Computed values

Calculations on Pd21Ge8 (I4_1/a) with r2SCAN+rVV10, from the optical spectrum yield a plasma energy of the free electrons of 2.24 eV.
With r2SCAN+rVV10, we obtain for La5P4Te (Immm) an energy of formation of -1.85 eV per atom.
Calculations on Ba3Ta2O7 (I4/mmm) with r2SCAN meta-GGA yield an energy of formation of -3.09 eV per atom.
Calculations on SrZnB2O5 (C2) with r2SCANh yield an energy of formation of -2.64 eV per atom.
Calculations on Zr4BN (I-4m2) with r2SCAN meta-GGA yield a bulk modulus of 137 GPa.
With r2SCAN meta-GGA, we obtain for HfZn2Ga (P4/mmm) a volume of 16.0 Å³ per atom.
Calculations on Hf4TaC4 (I4/m) with r2SCAN meta-GGA yield a density of 12.90 g/cm³, an energy above competing phases of 83 meV/atom, a cohesive energy of 8.01 eV/atom and a states at Fermi level of 0.43 per eV per atom.
Calculations on TaB (Cmcm) with r2SCAN meta-GGA yield a width of the hyperbolic range of photon energy of 0.00 eV, a chroma C* of 8, a lightness L* of 78, a redness a* of -1, a yellowness b* of 8 and a least plasma energy over polarisations of 4.42 eV.
With r2SCAN+U, we obtain for RaMn2O(PO4)2 (C2) a shear modulus of 31 GPa and a Young's modulus of 81 GPa.
With HSE06 hybrid DFT, we obtain for CeV2O5 (Pbam) a computed least direct gap of 1.38 eV.
Calculations on rhombohedral Bi2Te3 (R-3m) with r2SCAN+rVV10 yield a net moment of 0.00 μB per atom.
Calculations on Li2FeF6 (P42/mnm) with r2SCAN meta-GGA yield an energy of formation of -2.68 eV per atom.
Calculations on Aurivillius-phase CaBi2Ta2O9 (Cmc2_1) with Boltzmann equation in the hybrid HSE06 yield a share of the lattice thermal conductivity that is tunnelling between modes at 300 K by the Boltzmann equation in HSE06 of 38.86 %, a ratio of the lattice thermal conductivity in HSE06 at 300 K in the best direction to that in the worst of 2.18, a lattice thermal conductivity in HSE06 at 300 K in the worst direction of 0.92 W/(m K), a mean width of the phonons, as a share of their frequency, in HSE06 at 300 K of 4.2 % and a mean lattice thermal conductivity at 300 K by the Boltzmann equation in HSE06 of 1.61 W/(m K).
As measured, Ba2MnO3 (Cc) has a volume of 17.88 Å³/atom (diffraction). With r2SCAN+U, we obtain for Ba2MnO3 (C2/c) a volume of 17.8 Å³ per atom.
With the bands' velocities (r2SCAN, with PBEsol's spin-orbit correction), we obtain for Pd5HgZn2 (I4/mmm) a plasma energy in r2SCAN of 4.31 eV.
With HSE06, on the structure from r2SCAN+U, we obtain for Ba3Fe3SbSi2O14 (P321) an electronic permittivity of 3.43.
Calculations on Sc3SbSe2 (C2/c) with r2SCAN+rVV10 yield a shear modulus of 47 GPa and a Young's modulus of 119 GPa.
With r2SCAN meta-GGA, we obtain for PtSi2 (Pnnm) a width of the hyperbolic range of photon energy of 0.00 eV, a chroma C* of 7, a lightness L* of 69, a redness a* of 0.00, a yellowness b* of -7 and a least plasma energy over polarisations of 3.37 eV.
With HSE06 hybrid DFT, we obtain for NaLiMgCl4 (Imma) a computed least direct gap of 6.49 eV, a density of 2.02 g/cm³ and an energy above competing phases of 31 meV/atom.
With Meep, on r2SCAN with the gap of HSE06, we obtain for Sr2Ru3O8 (C2/m) a wire-grid extinction ratio at 248 nm of 18.5 dB and a wire-grid transmittance at 248 nm of 55 %.
Calculations on L21 Ru2FeSi with r2SCAN, with independent particles yield a film's extinction coefficient k at 365 nm of 3.32 and a film's refractive index n at 365 nm of 2.66.
When NdAlO3 (R-3c) is measured, the volume is 10.69 Å³/atom (diffraction). Calculations on NdAlO3 perovskite (R-3c) with r2SCAN, at 300 K with vibrations yield a volume at 300 K with vibrations by r2SCAN of 10.74 Å³ per atom.
With r2SCAN+rVV10, we obtain for DyAlCO (P6_3mc) a largest acousto-optic figure of merit for longitudinal sound of 0.46 10⁻¹⁵ s³/kg, a largest Brillouin figure n⁷p²/ρv of 74.0 10⁻⁹ m² s/kg, a change of the mean refractive index with pressure of -0.24 10⁻³ per GPa and a largest stress-optic coefficient of 3.26 per TPa.
With HSE06+D3, we obtain for α-GeS a highest vibration at Γ, without the longitudinal shift, in HSE06 of 345 cm⁻¹, a share of the strongest infrared line in the strength of all, in HSE06 of 38 %, a strength of the strongest infrared line in HSE06 of 407 km/mol per formula unit, a strength per volume of all the infrared lines in HSE06 of 25.29 km/mol per Å³ and a frequency of the strongest infrared line in HSE06 of 223 cm⁻¹.
With r2SCAN meta-GGA, we obtain for MgSnAsP (Cc) a bulk modulus of 58 GPa.
Calculations on TaW3 (Fm-3m) with Ziman's formula (on r2SCAN's electron-phonon coupling, with PBEsol's spin-orbit correction) yield a rise of the phonon-limited resistivity with temperature at 300 K in r2SCAN, with any correction for spin-orbit coupling of 0.369 % per K.
With Meep, on r2SCAN with the gap of HSE06, we obtain for Cu2HgO4 (P2_1/c) a wire-grid extinction ratio at 365 nm of 16.8 dB and a wire-grid transmittance at 365 nm of 69 %.
Calculations on Mg2CdSe3 (Cc) with r2SCAN meta-GGA yield an energy of formation of -1.23 eV per atom.
With r2SCAN meta-GGA, we obtain for MgCoNi (Cmcm) a computed band gap of 0.00 eV.
With a learned potential, harmonic, on a structure that the potential relaxed and DFT didn't, we obtain for RbH3P2O6 (P-1) a lowest optical phonon at Γ (negative if imaginary) by a learned potential of 53 cm⁻¹, a highest phonon at Γ without the LO shift by a learned potential of 3154 cm⁻¹, a lowest phonon among the waves that double the cell (negative if imaginary) by a learned potential of 29 cm⁻¹, a most imaginary phonon (negative, or 0 if there is none) by a learned potential of 0 cm⁻¹, a top of the phonon spectrum by a learned potential of 3198 cm⁻¹ and a mean phonon frequency by a learned potential of 741 cm⁻¹.
Calculations on Ca4ZnO5 (R-3m) (temperature: 300) with r2SCAN meta-GGA yield a lattice thermal conductivity in its best direction at 300 K by the Boltzmann equation in r2SCAN of 3.52 W/(m K), a mean lattice thermal conductivity with one isotope of each element at 300 K by the Boltzmann equation in r2SCAN of 2.87 W/(m K), a share of the heat-carrying phonons' scattering that is by four-phonon collisions at 300 K by the Boltzmann equation in r2SCAN of 24.0 %, a free path beyond which half of the heat is carried at 300 K by the Boltzmann equation in r2SCAN of 2.1 nm, a lattice thermal conductivity along a at 300 K by the Boltzmann equation in r2SCAN of 3.52 W/(m K) and a lattice thermal conductivity along b at 300 K by the Boltzmann equation in r2SCAN of 3.52 W/(m K).
Calculations on D022 TiAl3 (I4/mmm) (spin-orbit: if heavy) with linear response in r2SCAN yield an electron-phonon coupling λ of 0.17.